{"formula": "MgPd8Au2", "sg": "C2/m, no. 12", "xc": "DFT (r2SCAN)", "spontaneous magnetization [T]": 0.064, "spin polarisation at the Fermi level [%]": -29}
{"formula": "KLi4Cu3F12", "sg": "Im-3", "xc": "DFT (r2SCAN)", "spontaneous magnetization [T]": 0.11, "spin polarisation at the Fermi level [%]": 100}
{"formula": "Hf3Au5", "sg": "P4/mmm, no. 123", "xc": "DFT (r2SCAN)", "spontaneous magnetization [T]": 0.025, "spin polarisation at the Fermi level [%]": -10}
{"formula": "Ni14GaSn", "sg": "P4/mmm", "xc": "DFT (r2SCAN)", "spontaneous magnetization [T]": 0.53, "spin polarisation at the Fermi level [%]": -73}
{"formula": "CuCoCrO4", "sg": "P4122, no. 91", "xc": "r2SCAN+U", "spontaneous magnetization [T]": 0.34}
{"formula": "SrIrO3", "sg": "R-3c, no. 167", "xc": "DFT (r2SCAN)", "spontaneous magnetization [T]": 0.19, "spin polarisation at the Fermi level [%]": -91}
{"formula": "NaAmSe2", "sg": "R-3m, no. 166", "xc": "r2SCAN+rVV10", "spontaneous magnetization [T]": 0.67, "spin polarisation at the Fermi level [%]": 100}
{"formula": "NaLiCr2N4", "sg": "I-4", "xc": "DFT (r2SCAN)", "spontaneous magnetization [T]": 0.24, "spin polarisation at the Fermi level [%]": 100}
{"formula": "Ca4YbO(BO3)3", "sg": "Cm, no. 8", "xc": "DFT (r2SCAN)", "spontaneous magnetization [T]": 0.053}
{"formula": "Hf3Fe2Ir", "sg": "P4/mmm, no. 123", "xc": "DFT (r2SCAN)", "spontaneous magnetization [T]": 0.13, "spin polarisation at the Fermi level [%]": 52}
{"formula": "YNi7O12", "sg": "Im-3", "xc": "r2SCAN+U", "spontaneous magnetization [T]": 0.44, "spin polarisation at the Fermi level [%]": 100}
{"formula": "MnFe4Al3", "sg": "P4/mmm, no. 123", "xc": "DFT (r2SCAN)", "spontaneous magnetization [T]": 0.44, "spin polarisation at the Fermi level [%]": -19}
{"formula": "Ac3PuO7", "sg": "Cmcm, no. 63", "xc": "r2SCAN+U", "spontaneous magnetization [T]": 0.18}
{"formula": "Y2Sc2C2N", "sg": "C2/m", "xc": "DFT (r2SCAN)", "spontaneous magnetization [T]": 0.097, "spin polarisation at the Fermi level [%]": 39}
{"formula": "Ce(OH)2Cl", "sg": "P21/m, no. 11", "xc": "r2SCAN+U", "spontaneous magnetization [T]": 0.15}
{"formula": "La11Mg9Co4", "sg": "Cmmm, no. 65", "xc": "DFT (r2SCAN)", "spontaneous magnetization [T]": 0.059, "spin polarisation at the Fermi level [%]": 8}
{"formula": "Ce2H2ICl3", "sg": "P3m1, no. 156", "xc": "r2SCAN+rVV10", "spontaneous magnetization [T]": 0.12}
{"formula": "USeS", "sg": "Pnma, no. 62", "xc": "DFT (r2SCAN)", "spontaneous magnetization [T]": 0.35, "experiment": "saturation moment per atom 0.3633 μB (2 K, SQUID magnetometry)"}
{"formula": "La2Zr3Ge4", "sg": "P21/c", "xc": "DFT (r2SCAN)", "spontaneous magnetization [T]": 0.054, "spin polarisation at the Fermi level [%]": -14}
{"formula": "CsYbGaTe3", "sg": "Cmcm, no. 63", "xc": "r2SCAN+rVV10", "spontaneous magnetization [T]": 0.011, "spin polarisation at the Fermi level [%]": -84}
{"formula": "Na2CeCuF8", "sg": "P-1, no. 2", "xc": "r2SCAN+U", "spontaneous magnetization [T]": 0.073}
{"formula": "V6MnFe", "sg": "P4/mmm, no. 123", "xc": "DFT (r2SCAN)", "spontaneous magnetization [T]": 0.24, "spin polarisation at the Fermi level [%]": -53}
{"formula": "ScTi3Ga4", "sg": "Pmma", "xc": "DFT (r2SCAN)", "spontaneous magnetization [T]": 0.20, "spin polarisation at the Fermi level [%]": 23}
{"formula": "TiCo4Ir", "sg": "F-43m, no. 216", "xc": "DFT (r2SCAN)", "spontaneous magnetization [T]": 1.11, "spin polarisation at the Fermi level [%]": -16}
{"formula": "BaCaAgZn", "sg": "Amm2", "xc": "DFT (r2SCAN)", "spontaneous magnetization [T]": 0.016, "spin polarisation at the Fermi level [%]": 2}
{"formula": "K2YUS4", "sg": "P2/m", "xc": "r2SCAN+rVV10", "spontaneous magnetization [T]": 0.17, "spin polarisation at the Fermi level [%]": 95}
{"formula": "Ni5Al", "sg": "P-62m, no. 189", "xc": "DFT (r2SCAN)", "spontaneous magnetization [T]": 0.36, "spin polarisation at the Fermi level [%]": -54}
{"formula": "Ba2Sr6Ni", "sg": "Fm-3m, no. 225", "xc": "DFT (r2SCAN)", "spontaneous magnetization [T]": 0.011, "spin polarisation at the Fermi level [%]": -5}
{"formula": "Np(P2S6)2", "sg": "I41/a, no. 88", "xc": "DFT (r2SCAN)", "spontaneous magnetization [T]": 0.082}
{"formula": "ScCo4Zn8", "sg": "I4/mmm, no. 139", "xc": "DFT (r2SCAN)", "spontaneous magnetization [T]": 0.38, "spin polarisation at the Fermi level [%]": 6}
{"formula": "Am2Bi", "sg": "I4/mmm, no. 139", "xc": "r2SCAN+rVV10", "spontaneous magnetization [T]": 1.77, "spin polarisation at the Fermi level [%]": 76}
{"formula": "Pb2VOF6", "sg": "C2/c, no. 15", "xc": "r2SCAN+U", "spontaneous magnetization [T]": 0.079}